We ran HSE06@PBE on NaAsSe2 (space group R-3m) and found that its calculated E_g is 1.30 eV. As measured, NaAsSe2 (Pc) has a band gap of 1.75 eV (powder, optical absorption edge).